DFT results

We ran r²SCAN+rVV10 on CsNaAg₄Te₃ (No. 123) and found that its volume is 27.4 Å³ per atom.

We ran r2SCAN on RbKLaTaO₅ (No. 129) and found that its volume is 17.4 Å³ per atom.

When RbPmF₄ (No. 123) is calculated with r2SCAN, the volume is 17.2 Å³ per atom.

When Eu₂Ti₂O₅S₂ (No. 139) is calculated with r2SCAN, the volume is 15.3 Å³ per atom.

We ran PBE on CsNaSe (No. 129) and found that its volume is 34.7 Å³ per atom. In experiments on it, the volume is 33.56 Å³/atom (diffraction).

When RbMnFeSe₃ (No. 40) is calculated with r²SCAN+rVV10, the volume is 26.9 Å³ per atom.

When RbK₃Pd₂C₄ (No. 6) is calculated with r²SCAN+rVV10, the volume is 24.0 Å³ per atom.

When Ca2Fe2O5 (C2) is calculated with r²SCAN+U+rVV10, the volume is 13.3 Å³ per atom. Measurements on Ca2Fe2O5 (Pnma) find a volume of 12.40 Å³/atom (diffraction).

When Ti₅VCo₂ (No. 123) is calculated with r2SCAN, the volume is 14.7 Å³ per atom.

We ran r²SCAN+U on CsCe₃Br₁₀ (No. 225) and found that its volume is 32.9 Å³ per atom.

We ran PBE on DyNi₄B₄ (No. 86) and found that its volume is 10.6 Å³ per atom.

We ran r²SCAN+rVV10 on Na₂OH₆F₆ (No. 14) and found that its volume is 9.6 Å³ per atom.

We ran PBE on PbHfF₇ (No. 6) and found that its volume is 17.2 Å³ per atom.

When Sr₂FeCrO₅ (No. 46) is calculated with r²SCAN+U, the volume is 13.3 Å³ per atom.

We ran r²SCAN+U on WTcCl7 (C2/m) and found that its volume is 26.2 Å³ per atom.

We ran HSE06 on cubic perovskite KNiF₃ and found that its volume is 13.1 Å³ per atom.